HSE06@PBE predicts that Ga₃AlN₄ (space group P3m1, #156) (uniaxial strain ε = -1.6% along [0001]) has a calculated smallest direct gap of 3.720 eV. As measured, Ga3AlN4 (alloy, P63mc) has a band gap of 3.95 eV (film, 106 nm, 300 K, spectroscopic ellipsometry).
DD-RSH-CAM+SOC gives Li₃GaN₂ (space group Ia3̄, #206) ((110) plane strained biaxially by -3%, remaining dimensions unchanged) a calculated smallest direct gap of 4.558 eV. As measured, unstrained Li3GaN2 (Li3AlN2 type, Ia-3) has an optical gap of 4.15 eV (298 K, optical absorbance and photoacoustic).
HSE06+D3 predicts that IF₅ (space group Cmc2₁, #36) (at 3 gigapascals) has a calculated smallest direct gap of 6.228 eV.
HLE17 predicts that C₈H₆S₂ (space group P2₁/c, #14) (uniaxial strain ∥ [001]: +1.5%, transverse dimensions constant) has a calculated smallest direct gap of 2.878 eV.
PBEsol gives KYbO₂ (space group R3̄m, #166) (constrained to the RbYbO₂ lattice) (remark: 4f levels left out) a calculated smallest direct gap of 3.554 eV.
DD-r2SCANH predicts that Tl₂PbBr₄ (space group C2/m, #12) (uniaxial strain ε = -3.6% along [100]) (remark: doubtful: the cell may not be fully relaxed) has a calculated smallest direct gap of 3.556 eV.
SOGGA predicts that Sn2Te3 (space group P1) (-0.5% biaxial strain in the (001) plane) has a calculated smallest direct gap of 0.488 eV.
rVV10 gives XeF₄ (space group I4/m, #87) ([001]–[110] shear strain: +4.5%) a calculated smallest direct gap of 2.985 eV.
r2SCANh predicts that Mg₄Sn₃S₇ (space group Imm2, #44) (at 1.5 gigapascals) has a calculated smallest direct gap of 1.189 eV.
HSE06+D3 predicts that C₁₄H₈Hg₂I₄S₆ (space group P1̄, #2) ((001) plane strained biaxially by +2.25%, remaining dimensions unchanged) has a calculated smallest direct gap of 2.795 eV, an energy relative to the unstrained cell of 0.307 meV/atom and a mean in-plane stress, positive in tension of 0.298 GPa.
SCAN+rVV10 gives SnGeSi₈ (space group Imm2, #44) (uniaxial strain ε = +1% along [001]) a calculated smallest direct gap of 0.461 eV.
DD-RSH-CAM gives C₅H₄N₂O₂ (space group P2₁/m, #11) a calculated smallest direct gap of 6.646 eV.
r²SCAN predicts that Mg₂Cd₄Se₅S (space group P1, #1) has a calculated smallest direct gap of 1.737 eV.
r2SCAN+D3(BJ) gives C2Cl4N3P (space group Cmcm) (-3% uniaxial strain along [001]) a calculated smallest direct gap of 3.986 eV.
DD-RSH-CAM gives chalcopyrite CuBSe₂ a calculated smallest direct gap of 2.626 eV.
HSE06+D3(BJ) gives C₅H₆N₂O₅ (space group P1̄, #2) a calculated smallest direct gap of 3.727 eV and a hole mass (harmonic mean over directions) of 2.080 m_e.